* Al4BGaN8Sc2 (I-4m2, no. 119): PET-OMat-S (machine-learned potential) V/N 11 Å3/atom
* ordered CdTe0.5Se0.5 (P-4m2, no. 115): PET-MAD-S 1.6+D3(BJ) (machine-learned potential) V/N 31 Å3/atom
* Co2FeSi6 (P-3m1, no. 164): PET-OMat-S (machine-learned potential) V/N 13 Å3/atom
* MgRhNi2C (P4/mmm): DFT (PBEsol) V/N 11 Å3/atom
* I2Te2Th (C2/m, no. 12): r2SCAN+D3(BJ) V/N 40 Å3/atom [measured: volume 39.44 Å³/atom (diffraction)]
* ordered Al0.75In0.25As (P-43m, no. 215): PET-OMAD-S (machine-learned potential) V/N 24 Å3/atom
* SnSSe (P-3m1): PBE+D3(BJ) V/N 24 Å3/atom
* AsGa3InSb3 (Amm2, no. 38): r2SCAN+rVV10 V/N 29 Å3/atom
* Lu3Sc5Te (P-62m, no. 189): DFT (PBE) V/N 26 Å3/atom
* zinc-blende GaAs (F-43m): r2SCAN meta-GGA V/N 23 Å3/atom [measured: volume 22.59 Å³/atom (diffraction)]
* Sn2S3Se (C2/m): rev-vdW-DF2 V/N 24 Å3/atom
* CrB-type scandium monosilicide: DFT (PBEsol) V/N 18 Å3/atom
* NbPdY (I4mm, no. 107): PET-OMat-S (machine-learned potential) V/N 21 Å3/atom
* Ba5CaN2Sb2 (I4/mmm, no. 139): DFT (PBE) V/N 32 Å3/atom
* LiZn (Cmmm, no. 65): DFT (PBE) V/N 15 Å3/atom [measured: LiZn (Fd-3m): volume 15.14 Å³/atom (diffraction)]
* stannite CZGeS (I-42m, no. 121): DFT (PBEsol) V/N 18 Å3/atom
* W2MoGe6 (C222): DFT (PBEsol) V/N 15 Å3/atom
* ordered NiGe0.25Si0.75 (Pm, no. 6): DFT (PBE) V/N 13 Å3/atom
* ordered NiGe0.5Si0.5 (P21/m, no. 11): PET-OMat-S (machine-learned potential) V/N 13 Å3/atom
* Ca2Ti2O5S (Amm2): r2SCAN+rVV10 V/N 14 Å3/atom
* MoNbSi6W (Fmm2, no. 42): PET-OMat-S (machine-learned potential) V/N 14 Å3/atom
* LaMg2Ni (Cmcm, no. 63): DFT (PBEsol) V/N 22 Å3/atom [measured: volume 22.75 Å³/atom (diffraction)]
* molybdenum hemicarbide (Mo2C) (Pbcn, no. 60): DFT (PBE) V/N 12 Å3/atom
* α-Ta2C (P-3m1): PET-OMat-S (machine-learned potential) V/N 14 Å3/atom [measured: volume 13.77 Å³/atom (293 K, diffraction)]